## Th2FeN4 (1 1 2) (I4/mmm)
PBEsol results
work function: 3.24 eV

## BeMnCaAs2 (P3m1)
r2SCAN results
density: 4.28 g/cm³
energy above competing phases: 63 meV/atom
cohesive energy: 3.75 eV/atom

## SrAs3 (0 0 1) (C2/m)
r2SCAN results
work function: 2.69 eV

## Fe2CuGe (P63/mmc)
r2SCAN results
volume: 13.3 Å³/atom

## NbPO5 (C2/c)
r2SCAN results
volume: 11.8 Å³/atom
experiment: NbPO5 (P4/n): volume = 11.97 Å³/atom (298 K, diffraction)

## Mo3PN4 (P3m1)
r2SCAN+rVV10 results
remark: the magnetic order is undecided
largest atomic moment: 0.36 μB
magnetisation: 0.00 T
size of the spin polarisation at Fermi level: 0.00 %

## IrSi2 (Fm-3m)
r2SCAN results
net magnetic moment: 0.00 μB/atom

## IrFe3Y2 (R-3m)
r2SCAN results
largest atomic moment: 2.82 μB
magnetisation: 0.76 T
size of the spin polarisation at Fermi level: 41 %
lead of parallel spins over the best other order: 128.7 meV per magnetic atom

## MoCrGaTe4 (P3m1)
r2SCAN+rVV10 results
density: 6.66 g/cm³
energy above competing phases: 64 meV/atom
cohesive energy: 3.58 eV/atom
states at Fermi level: 0.22 per eV per atom

## dehydrated dioptase (CuSiO3)
r2SCAN+U+rVV10 results
volume: 15.5 Å³/atom
experiment: volume = 15.50 Å³/atom (diffraction)

## SrFe2S4 (I422)
r2SCAN results
bulk modulus: 39 GPa

## BeB12N2 (0001) (R-3m)
r2SCAN results
remark: may be polar
surface energy: 3.06 J/m2

## Mn6Nb3ZrSi2 (10-11) (P3m1)
r2SCAN results
surface energy: 2.30 J/m2

## Al3VZr2 (P63/mmc)
r2SCAN results
density: 4.86 g/cm³
cohesive energy: 4.98 eV/atom
states at Fermi level: 0.209 per eV per atom

## VTiO2 (P63/mmc)
HSE06 results
Young's modulus in HSE06: 326 GPa
shear modulus in HSE06: 137 GPa
bulk modulus: 177 GPa

## Al2Be3Rh4Co2 (I4/mmm)
r2SCAN results
shear modulus: 115 GPa
Young's modulus: 292 GPa

## Zn3Co2MnO6 (Pm)
r2SCAN+U results
shear modulus: 36 GPa
Young's modulus: 100 GPa

## AlTaCo2 (Fm-3m)
PBEsol results
volume: 12.8 Å³/atom

## MoCrFeO6 (P21/c)
r2SCAN+U results
largest atomic moment: 3.77 μB
magnetisation: 0.00 T
lead of parallel spins over the best other order: -122 meV per magnetic atom

## Ag2CaS2 (I41/amd)
r2SCAN results
shear modulus: 20 GPa
Young's modulus: 53 GPa

## AuMoZrHf (P4/nmm)
r2SCAN results
formation energy: -0.37 eV/atom

## CuYbO2 (P4/mmm)
r2SCAN results
bulk modulus: 154 GPa

## InCsO2 (R-3m)
r2SCAN results
net magnetic moment: 0.00 μB/atom

## HfZn2GeO6 (C2/m)
r2SCAN results
formation energy: -2.34 eV/atom